First-principles data

Formula; Space group; Method; Result; lab value
zincblende SiGe; -; r²SCAN; "shear modulus (Hill average) 63.73 GPa; Young's modulus (Hill average) 153.3 GPa; energy relative to the Pmma structure 7.49 meV/atom; Poisson's ratio (Hill average) 0.203; Vickers hardness (empirical estimate) 9.623 GPa"; -
Y2InN3; Immm; GGA-PBE; "shear modulus (Hill average) 90.79 GPa; Young's modulus (Hill average) 227.8 GPa; Poisson's ratio (Hill average) 0.255; longitudinal speed of sound in a polycrystal 6.510 km/s; transverse speed of sound in a polycrystal 3.735 km/s"; -
Ta2MoSi6; I4/mmm; MACE-MPA-0 (machine-learned potential); "shear modulus (Hill average) 140.5 GPa; Young's modulus (Hill average) 344.5 GPa; elastic constant C11 327.7 GPa; elastic constant C12 157.5 GPa; elastic constant C13 104.7 GPa; elastic constant C33 512.5 GPa"; -
Bi2AlGaO6; R3; MACE-MPA-0 (machine-learned potential); "shear modulus (Hill average) 48.71 GPa; Young's modulus (Hill average) 127.7 GPa; elastic constant C11 240.0 GPa; elastic constant C12 111.4 GPa; elastic constant C13 37.72 GPa; elastic constant C33 188.5 GPa"; -
AuB3O6; C2; MACE-MPA-0 (machine-learned potential); "shear modulus (Hill average) 19.60 GPa; Young's modulus (Hill average) 53.64 GPa"; -
Ti2Ta2NbIr5; P4/mmm; SevenNet-0 (machine-learned potential); "shear modulus (Hill average) 41.59 GPa; Young's modulus (Hill average) 118.3 GPa; elastic constant C11 283.2 GPa; elastic constant C12 225.8 GPa; elastic constant C13 235.5 GPa; elastic constant C33 344.9 GPa"; -
BaCa2S3; P-3m1; PET-OMat-S (machine-learned potential); "shear modulus (Hill average) 31.69 GPa; Young's modulus (Hill average) 78.60 GPa; elastic constant C11 87.66 GPa; elastic constant C12 28.66 GPa; elastic constant C13 33.03 GPa; elastic constant C33 89.48 GPa"; -
Fe6CoNi; Amm2; PET-OMat-S (machine-learned potential); "shear modulus (Hill average) 71.09 GPa; Young's modulus (Hill average) 186.2 GPa; Poisson's ratio (Hill average) 0.310; longitudinal speed of sound in a polycrystal 5.622 km/s; transverse speed of sound in a polycrystal 2.952 km/s; elastic Debye temperature 435.2 K"; -
VNiCu; Imm2; PET-OMat-S (machine-learned potential); "shear modulus (Hill average) 75.74 GPa; Young's modulus (Hill average) 199.2 GPa; Poisson's ratio (Hill average) 0.315; longitudinal speed of sound in a polycrystal 5.871 km/s; transverse speed of sound in a polycrystal 3.052 km/s; elastic Debye temperature 446.8 K"; -
GaAs; P63/mmc; MACE-MPA-0 (machine-learned potential); "shear modulus (Hill average) 24.06 GPa; Young's modulus (Hill average) 64.84 GPa; energy relative to the wurtzite structure 322.8 meV/atom"; GaAs (F-43m): shear modulus = 48.7 GPa, Young's modulus = 117 GPa
gamma-H2CdO2; -; PBE+D3(BJ); "shear modulus (Hill average) 20.46 GPa; Young's modulus (Hill average) 55.47 GPa; energy relative to the P-3m1 structure -11.73 meV/atom"; -
Sc5InN6; P2/m; PET-OMAD-S (machine-learned potential); "shear modulus (Hill average) 135.7 GPa; Young's modulus (Hill average) 331.3 GPa"; -
wurtzite BN; -; PET-OMAD-S (machine-learned potential); "shear modulus (Hill average) 360.6 GPa; Young's modulus (Hill average) 813.9 GPa; elastic constant C11 881.5 GPa; elastic constant C12 163.5 GPa; elastic constant C13 47.20 GPa; elastic constant C33 1008 GPa"; "BN (phase not stated): Young's modulus = 82.7 GPa (ceramic, 294 K, 0 to 5% porosity); BN (zincblende, F-43m): shear modulus = 399 GPa (single crystal, Brillouin scattering)"
BiAl3O6; Cm; SevenNet-l3i5 (machine-learned potential); "shear modulus (Hill average) 31.64 GPa; Young's modulus (Hill average) 85.67 GPa; Poisson's ratio (Hill average) 0.354; longitudinal speed of sound in a polycrystal 5.153 km/s; transverse speed of sound in a polycrystal 2.451 km/s; elastic Debye temperature 356.9 K"; -
NiAl2O4; Fd-3m; GGA-PBEsol; "shear modulus (Hill average) 55.45 GPa; Young's modulus (Hill average) 152.6 GPa; elastic constant C11 237.1 GPa; elastic constant C12 189.2 GPa; elastic constant C44 96.22 GPa; largest spin moment on one atom 1.562 μB"; -
B2 AuMg; Pm-3m; SevenNet-l3i5 (machine-learned potential); "shear modulus (Hill average) 9.04 GPa; Young's modulus (Hill average) 26.18 GPa; elastic constant C11 87.31 GPa; elastic constant C12 83.59 GPa; elastic constant C44 22.02 GPa; Poisson's ratio (Hill average) 0.449"; -
GeSi9; R3m; PET-OMAD-S (machine-learned potential); "shear modulus (Hill average) 49.44 GPa; Young's modulus (Hill average) 124.4 GPa; Poisson's ratio (Hill average) 0.258; Vickers hardness (empirical estimate) 7.466 GPa; longitudinal speed of sound in a polycrystal 7.540 km/s; transverse speed of sound in a polycrystal 4.306 km/s"; -
BaFe2HfO6; R3; PET-OMat-S+D3(BJ) (machine-learned potential); "shear modulus (Hill average) 60.94 GPa; Young's modulus (Hill average) 157.8 GPa; elastic constant C11 255.8 GPa; elastic constant C12 99.78 GPa; elastic constant C13 67.26 GPa; elastic constant C33 193.2 GPa"; -
MoGeSi; I4mm; PET-OMat-S (machine-learned potential); "shear modulus (Hill average) 140.3 GPa; Young's modulus (Hill average) 332.1 GPa; elastic constant C11 324.8 GPa; elastic constant C12 113.2 GPa; elastic constant C13 80.98 GPa; elastic constant C33 373.2 GPa"; -
PbMg5S3Se3; Cm; PET-MAD-S 1.6+D3(BJ) (machine-learned potential); "shear modulus (Hill average) 11.28 GPa; Young's modulus (Hill average) 31.38 GPa; Poisson's ratio (Hill average) 0.391; longitudinal speed of sound in a polycrystal 4.204 km/s; transverse speed of sound in a polycrystal 1.781 km/s; elastic Debye temperature 203.0 K"; -
AgScSe2; P4/mmm; PET-OMat-S (machine-learned potential); "shear modulus (Hill average) 21.26 GPa; Young's modulus (Hill average) 58.25 GPa; elastic constant C11 104.7 GPa; elastic constant C12 59.50 GPa; elastic constant C13 54.91 GPa; elastic constant C33 125.2 GPa"; -
Zr3TiSnAl3; Pm; PET-OMat-S (machine-learned potential); "shear modulus (Hill average) 50.00 GPa; Young's modulus (Hill average) 128.8 GPa"; -
In2Te5; I4/m; PET-MAD-S 1.6 (machine-learned potential); "shear modulus (Hill average) 12.34 GPa; Young's modulus (Hill average) 29.58 GPa; elastic constant C11 32.79 GPa; elastic constant C12 0.97 GPa; elastic constant C13 9.56 GPa; elastic constant C33 47.13 GPa"; -
YTaAg3Ga3; P-4m2; PET-OMAD-S (machine-learned potential); "shear modulus (Hill average) 40.91 GPa; Young's modulus (Hill average) 107.9 GPa; elastic constant C11 135.7 GPa; elastic constant C12 69.78 GPa; elastic constant C13 85.30 GPa; elastic constant C33 141.4 GPa"; -